First-principles data

TiHf2S4Se2 (P-3m1) was studied in optB88-vdW, where its computed band gap equals 0.00 eV. Within HSE06@PBE, NaI (Fm-3m) is found to have a computed band gap of 4.46 eV. Measurements on it find a band gap of 5.86 eV. BaSrTi2Se6 (P4/mmm) (P = 4 GPa) was studied in DFT-LDA, where its computed band gap equals 0.00 eV. Cs3PtF5 (P4/mbm) was studied in HSE06@PBE, where its computed band gap equals 4.91 eV. hcp Cd (P63/mmc) (+2.25% uniaxial strain along [11-20], other dimensions held) was studied in DFT (PBEsol), where its computed band gap equals 0.00 eV. In experiments on unstrained Cd (P63/mmc), the band gap is 0 eV (a metal, no gap). Within GW (G0W0 from PBEsol), GaBNP (P3m1) is found to have a computed band gap of 1.51 eV. Sn2SbNbO6 (Amm2) (lattice fixed to that of Pb2SbNbO6) was studied in DFT (PBE), where its computed band gap equals 1.69 eV. In5Ga3N8 (P-4) was studied in RPBE+D3, where its computed band gap equals 0.15 eV. Mg2SSe (P3m1) (under uniaxial strain of +2% in the [0001] direction) was studied in PBE0@PBE, where its computed band gap equals 4.39 eV. Within rVV10+SOC, PbBi2Te4 (I-4m2) is found to have a computed band gap of 0.00 eV. As measured, PbBi2Te4 (phase not stated) has a band gap of 0.2 eV (approximate). Within DFT (PBEsol), GeSi5N8 (Pm) (-3.6% biaxial strain in the (100) plane, other dimensions held) is found to have a computed band gap of 4.36 eV. Within DFT (PBEsol), BaCaPd4Sb4 (I4/mmm) (lattice fixed to that of BaCaPd4As4) is found to have a computed band gap of 0.00 eV. WMoS2Se2 (P-6m2) (under uniaxial strain of -2% in the [1-100] direction) was studied in HSE06@PBE, where its computed band gap equals 1.28 eV. When WMoS2Se2 (alloy, P63/mmc) is measured, the optical gap is 1.74 eV (nanostructure, UV-Vis absorbance). SnGeSi6 (P-42m) (at 1.5 GPa) was studied in PBE0, where its computed band gap equals 1.40 eV. BaPbTi2O6 (Amm2) was studied in HSE06 hybrid DFT, where its computed band gap equals 3.48 eV. 2H-gallium(III) arsenide was studied in GW (G0W0 from PBE), where its computed band gap equals 1.34 eV. Measurements on GaAs (phase not stated) find a band gap of 1.43 eV (E0 gap).